Compound  Space group  Case  Theory  Result  expt.
CaF2-type PtGa2  -  -  PBEsol  density 10.71 g cm⁻³; N(EF) 0.38 per eV per atom  -
Pb3Te2Se  P-3m1  -  r²SCAN+rVV10  static εr 248.7  -
ZnBN  R-3m  -  r²SCAN+rVV10  lowest of the three principal plasma energies 0.01 eV; solar absorptance of a flat surface 49 %; plasmonic quality factor −ε1/ε2 at 633 nm 0.00; optical reflectivity at a wavelength of 633 nm 39 %  -
ScBrF2  P4/mmm  -  r2SCAN  V/N 21.4 A^3/atom  -
SrLaInTe3  Imm2  -  HSE06  calculated band gap Eg 0.94 eV  -
Rb2KSbO3  P213  temperature: 300  Boltzmann equation in PET-MAD, on a structure that the potential relaxed and DFT didn't  mean lattice thermal conductivity κL at 300 K (BTE, machine learning potential) 0.59 W/(m·K); lattice thermal conductivity along the most conductive direction at 300 K from the Boltzmann transport equation with a machine-learned potential 0.59 W/(m·K); lowest directional lattice thermal conductivity at 300 K from the Boltzmann transport equation with a machine-learning interatomic potential 0.59 W/(m·K); highest-to-lowest directional ratio of lattice thermal conductivity κl at 300 K obtained by solving the BTE with a machine learning potential (MLP) 1.00; direction-averaged LTC in the isotopically pure limit at 300 K (MLP-based phonon BTE) 0.59 W/(m·K); average phonon linewidth as a percentage of frequency at 300 K from a BTE calculation with a machine learning potential (MLP) 6.2 %  -
Ba4BeO3Te2  P63/mmc  -  r2SCAN  heat of formation -2.53 eV atom⁻¹  -
RaNiS2  Cmcm  -  r²SCAN+rVV10  density 5.81 g cm⁻³; cohesive energy 4.56 eV atom⁻¹  -
TlInAs6P8  Pnma  temperature: 300  Boltzmann equation in PET-MAD, on a structure that the potential relaxed and DFT didn't  MLIP-BTE ratio of four-phonon to total scattering for heat-conducting modes at T = 300 K 9 %; Λ50 at 300 K (phonon BTE, MLIP) 12.3 nm; 300 K lattice thermal conductivity (LTC) along a from the Peierls–Boltzmann equation using a machine-learned potential 0.55 W/(m·K); lattice contribution to the thermal conductivity along b at 300 K (Boltzmann transport, ML interatomic potential) 2.83 W/(m·K); c-axis phonon thermal conductivity κph at T = 300 K (Boltzmann transport equation, MLFF) 0.58 W/(m·K)  -
KHg2  Imma  -  r2SCAN  V/N 31.7 A^3/atom  volume 30.55 Å³/atom (diffraction)
NaIrS2  P-3m1  -  r2SCAN  largest principal value of the r2SCAN BTE lattice thermal conductivity tensor at 300 K 22.01 W/(m·K); thermal-conductivity-weighted median phonon mean free path at 300 K from r2SCAN BTE calculations 63.6 nm; isotropic average of the lattice thermal conductivity tensor at 300 K without isotopic disorder (phonon Boltzmann equation, r2SCAN meta-GGA) 15.64 W/(m·K); relative weight of four-phonon processes in the scattering of heat-conducting phonons at 300 K (r2SCAN Boltzmann transport) 8 %  -
BaLa2Se4  I-42d  -  r²SCAN, of the electrons alone, at long wavelengths  birefringence magnitude 0.040; refractive index n 2.730  -
full-Heusler Li2CaSn  -  -  r2SCAN  density 3.46 g cm⁻³; decomposition energy (negative if stable) -43 meV per atom; cohesive energy 2.70 eV atom⁻¹; N(EF) 0.02 per eV per atom  -
Zr2Hg  I4/mmm  -  r2SCAN  total magnetic moment per atom 0.00 μB per atom  -
LaRh2Ge2  I4/mmm  -  r2SCAN  V/N 18.7 A^3/atom  -
NaLaMgH6  P3m1  -  r2SCAN  density 3.29 g cm⁻³; decomposition energy (negative if stable) 30 meV per atom; cohesive energy 2.74 eV atom⁻¹  -
YBiCu2S4  P3m1  -  PET-MAD, harmonic (on a structure that the potential relaxed and DFT didn't)  lowest Γ-point optical phonon frequency from a machine-learned potential (negative if imaginary) 27 cm^-1; highest Γ-point phonon frequency without LO-TO splitting (machine-learning potential) 338 cm^-1; lowest phonon frequency at cell-doubling wavevectors from a machine-learning potential (negative if imaginary) 17 cm^-1; MLIP minimum phonon frequency ω_min (negative if imaginary, otherwise 0) 0 cm^-1; maximum phonon frequency (machine-learning potential) 342 cm^-1; ⟨ωph⟩ (ML potential) 164 cm^-1  -
copper zinc germanium selenide (Cu2ZnGeSe4)  I-4  -  a calculation of effective masses (r²SCAN on HSE06's structure, without spin-orbit coupling)  hole effective mass in the lightest direction 0.55 m₀; hole effective mass in the heaviest direction 0.75 m₀; VB1–VB2 splitting at the VBM 0.09 eV; minimum energy separation to the next conduction band for states near the CBM 1.55 eV; minimum splitting between the top two valence bands near the VBM 0.02 eV; average effective mass of the heavier carrier (r2SCAN) 0.67 m₀  -
Mg4HfAl3B4  P-6m2  -  r²SCAN, from the optical spectrum  free-carrier plasma energy 6.64 eV  -
Na5Li5Sb2  P-3m1  -  r2SCAN  density 2.17 g cm⁻³; cohesive energy 1.92 eV atom⁻¹; N(EF) 0.134 per eV per atom  -
LiIn2  P-3m1  -  r2SCAN  electrical resistivity of a square nanowire 8 nm wide at 300 K (r2SCAN) 20.3 μΩ·cm  -
BaOsB  P4/nmm  wavelength: 1000, thickness: 10  r2SCAN  CIELAB yellow-blue coordinate b* -1; chroma √(a*² + b*²) 4; solar absorptance of a flat surface 66 %; daylight transmittance at a film thickness of 10 nm 54 %; bandwidth of hyperbolic dispersion 0.00 eV; 1000 nm reflectivity contrast between light polarizations 12 points  -
Ba2Nb3VO12  P1  -  r2SCAN  largest squared coupling factor of the thickness-shear mode 9.9 %; maximum effective transverse piezoelectric coefficient e31,f 1.29 C/m²; highest thin-film figure of merit for energy harvesting (e31,f²/ε) 8.6 GPa  -
Ag2AuI3  P3m1  -  HSE06  calculated band gap Eg 1.47 eV  -